Calculations on LiAg3Pd2H4 (space group #38) with PBE (remark: doubtful: it relaxed to a cell whose proportions differ from the given one's by over 8%) yield a formation energy per atom of -0.04 eV per atom.
With vdW-DF, we obtain for Al2PAs (space group #26) a formation energy per atom of -0.70 eV per atom.
Calculations on CsCl-type CoFe with LDA (remark: doubtful: it includes the strain energy of another functional's geometry) yield a formation energy per atom of 0.03 eV per atom.
Calculations on LuSc3S4 (space group #221) with PBE yield a formation energy per atom of -1.87 eV per atom.
Calculations on BiGaO3 (space group #161) with PBE yield a formation energy per atom of -1.46 eV per atom.
With PBE+rVV10L, we obtain for In4ScAlAs4N2 (space group #156) (remark: doubtful: it includes the strain energy of another functional's geometry) a formation energy per atom of -0.19 eV per atom.
Calculations on Hf2ZrSi3O12 (space group #1) with SevenNet-0 (machine-learned potential) yield a formation energy per atom of -3.05 eV per atom.
Calculations on ZrTi2VC2N2 (space group P2/m) with MACE-MPA-0 (machine-learned potential) yield a formation energy per atom of -1.19 eV per atom.
Calculations on aluminium antimonide with LAK (remark: doubtful: it includes the strain energy of another functional's geometry) yield a formation energy per atom of -0.25 eV per atom. When it is measured, the formation enthalpy is -50.2 kJ/mol (zincblende, 300 K).
Calculations on Ba10InAl10Bi (space group #25) with MACE-MPA-0 (machine-learned potential) yield a formation energy per atom of -0.34 eV per atom.
Calculations on 3R-MoSSe (space group #160) with revTPSS (remark: doubtful: it includes the strain energy of another functional's geometry) yield a formation energy per atom of -0.79 eV per atom.
With r²SCAN+rVV10, we obtain for a two-dimensional structure of HfTiS2Se2 (space group #8) (1 layer) a formation energy per atom of -1.49 eV per atom.
With PBEsol, we obtain for Li3InGa (space group #160) (remark: doubtful: it includes the strain energy of another functional's geometry) a formation energy per atom of -0.32 eV per atom.
Calculations on ZrTiSi2 (space group #26) with PBE (remark: doubtful: it includes the strain energy of another functional's geometry) yield a formation energy per atom of -0.81 eV per atom.
With PET-OMAD-S+D3(BJ) (machine-learned potential), we obtain for WMoS2Se2 (space group #8) a formation energy per atom of -0.85 eV per atom.
With LDA, we obtain for beta-trisilicon tetranitride (space group #176) (remark: doubtful: it includes the strain energy of another functional's geometry) a formation energy per atom of -1.62 eV per atom. In the lab, Si3N4 (P63/m) shows a formation enthalpy of -828 kJ/mol (powder, 298.15 K, fluorine combustion calorimetry).